Computed values

PBEsol predicts that rhombohedral AlCFe2 (space group R-3m, No. 166) has a bulk modulus of 196 GPa.
PBEsol gives rhombohedral Sb2Te3 (space group R-3m, No. 166) a bulk modulus of 37 GPa. Experimentally, it has a bulk modulus of 30.2 GPa (powder, high-pressure X-ray diffraction).
r2SCAN+U gives Fe2TcO5 (space group C2/c) a bulk modulus of 206 GPa.
r2SCAN gives hexagonal GePd6Sn2 (space group P-62m, No. 189) a bulk modulus of 151 GPa.
r2SCAN gives Mg4Nb2O9 (space group P-3c1) a bulk modulus of 160 GPa.
r2SCAN+U+rVV10 gives monoclinic Fe2O3 (space group C2/m, No. 12) a bulk modulus of 104 GPa. Experimentally, Fe2O3 (R-3c) has a bulk modulus of 206.6 GPa (adiabatic).
r2SCAN+U predicts that Mn2SiO4 (space group Pnma) has a bulk modulus of 129 GPa. Measurements on Mn2SiO4 (Pnma) find a bulk modulus of 128.9 GPa (300 K, adiabatic, isotropic average).
r2SCAN predicts that hexagonal C6Nb (space group P6/mmm, No. 191) has a bulk modulus of 262 GPa.
r2SCAN+U gives Mo2O3 (space group R-3c) a bulk modulus of 185 GPa.
r2SCAN+rVV10 predicts that tetragonal CdFe2Te4 (space group I-4, No. 82) has a bulk modulus of 28 GPa.
r2SCAN+U predicts that tetragonal O6Rh2W (space group P4_2/mnm, No. 136) has a bulk modulus of 257 GPa.
r2SCAN predicts that orthorhombic MgS4Tb2 (space group Cmc2_1, No. 36) has a bulk modulus of 76 GPa.
r2SCAN gives Ti3Se (space group Pm-3n) a bulk modulus of 109 GPa.
r2SCAN+rVV10 gives Mg3Te2Se (space group Cc) a bulk modulus of 42 GPa.
r2SCAN+U gives perovskite GdMnO3 a bulk modulus of 165 GPa. Measurements on it find a bulk modulus of 175 GPa (orthorhombic perovskite, 300 K, synchrotron powder XRD in DAC).
r2SCAN gives cubic K8Nb5O24Os3 (space group Pm-3m, No. 221) a bulk modulus of 201 GPa.
r2SCAN predicts that tetragonal Ge3Zr5 (space group I4/mcm, No. 140) has a bulk modulus of 127 GPa.
r2SCAN+rVV10 predicts that triclinic C3F18LiP (space group P-1, No. 2) has a bulk modulus of 12 GPa.
r2SCAN+rVV10 predicts that 2H-MoSe2 (space group P6_3/mmc, No. 194) has a bulk modulus of 50 GPa. As measured, MoSe2 (P63/mmc) has a bulk modulus of 45.7 GPa.
r2SCAN gives rhombohedral C2MoN4Ti5 (space group R3m, No. 160) a bulk modulus of 301 GPa.
r2SCAN predicts that MnNi3 (space group P63/mmc) has a bulk modulus of 181 GPa.
r2SCAN+rVV10 gives rhombohedral AsIPb2 (space group R-3m, No. 166) a bulk modulus of 41 GPa.
r2SCAN+U predicts that Mg3V2O5 (space group P21/m) has a bulk modulus of 173 GPa.
r2SCAN+rVV10 gives monoclinic AuIrSe4 (space group P2/m, No. 10) (spin-paired calculation) a bulk modulus of 60 GPa.